Compound & Symmetry & System & Functional & Cell volume per atom [Å3/atom] & expt. \\
\hline
vanadium copper silicide V5CuSi2 & #115 & - & GGA-PBEsol & 12 & - \\
CoPt3 & Pm-3m & - & MEAM (force field) & 14 & volume 14.06 Å³/atom (diffraction) \\
Rn & Fm-3m & started as fcc & BEEF-vdW & 80 & - \\
InCo2AsP & #42 & - & GGA-PBEsol & 14 & - \\
NiAuCo3In & P-6m2 & - & TM & 13 & - \\
lithium hafnium zirconium nitride Li2HfZr3N6 & #8 & 6 GPa & HSE & 11 & - \\
scandium gallium nitride ScGaN2 & #166 & - & r²SCAN & 10 & - \\
Mg3Cu2Zn2P4 & P-3m1 & -0.8% uniaxial strain along [11-20] & GGA-PBEsol & 16 & - \\
C4H3N3 & #7 & +1.5% [001] uniaxial strain & r2SCAN+D3(BJ) & 10 & unstrained C4H3N3 (Pc): volume 10.74 Å³/atom (158 K, diffraction) \\
rock-salt InN & Fm-3m & - & PET-OMAD-S (machine-learned potential) & 13 & InN (P63mc): volume 15.39 Å³/atom (diffraction) \\
MnRu3 & Pmmn & +2.4% biaxial strain in the (001) plane & r²SCAN & 13 & - \\
barium silver bromide BaAgBr6 & #12 & - & OFR2 & 30 & - \\